First-principles data

crystal  space group  system  theory  remark  result  observed
germanium  -  -  DFT (PBE)  -  average volume per atom 24.0 Å³ per atom  volume = 22.64 Å³/atom (298 K, diffraction)
Ge3Si3N8  Cc, monoclinic  +3% biaxial strain in the (010) plane  DFT (PBE)  -  unit-cell edge length a 8.328 Å; b-axis length 13.65 Å; unit-cell parameter c 5.992 Å; mass per unit volume 4.038 g/cm³; average distance from each atom to its closest neighbor 1.799 Å; shortest Ge–neighbor distance in the first coordination shell 1.841 Å  -
ScRuCd2  Fm-3m, cubic  -  DFT (PBE)  -  average volume per atom 18.8 Å³ per atom  -
HfWO5  I4mm, tetragonal  -  DFT (PBEsol)  -  ΔHf -2.57 eV/atom  -
Cd5S3Se2  R3m, rhombohedral  +2% biaxial strain in the (0001) plane  PET-OMAD-S+D3(BJ) (machine-learned potential)  without LO-TO splitting  top zone-centre optical mode 293 cm⁻¹  -
cubic sodium hexafluoroarsenate(V)  Fm-3m, cubic  on the lattice of NaPF6  GLLB-SC  -  conduction-band effective mass 1.28 mₑ  -
AlAg  C2/m, monoclinic  -  DFT (r2SCAN)  -  DOS within ~0.2 eV of EF 0.351 states/eV per atom; mean Fermi speed 9.613 10⁵ m/s  -
SnGeSb4Te8  -  sheet, +2% uniaxial strain along a shortest lattice vector, other dimensions held  HSE03  -  calculated direct band gap 0.965 eV  -
LiCoSc2  Fm-3m, cubic  -  WC  doubtful: differences from other cells or methods may come from unequal k-meshes, smearings or other settings  lowest zone-center optical phonon frequency (negative if imaginary) 159.4 cm⁻¹  -
antiperovskite Ti3AlN  -  -  DFT-LDA  -  average volume per atom 13.4 Å³ per atom  -
Tl3NbSe4  I-43m, cubic  -  DFT (PBEsol)  -  mass per unit volume 7.182 g/cm³; average distance from each atom to its closest neighbor 2.694 Å; unit-cell edge length a 7.789 Å; Nb-site bond length averaged over the 4 nearest neighbours 2.400 Å  -
TiNbO4  Cmmm, orthorhombic  -3% biaxial strain in the (100) plane  LAK  -  DOS within ~0.2 eV of EF 0.422 states/eV per atom  -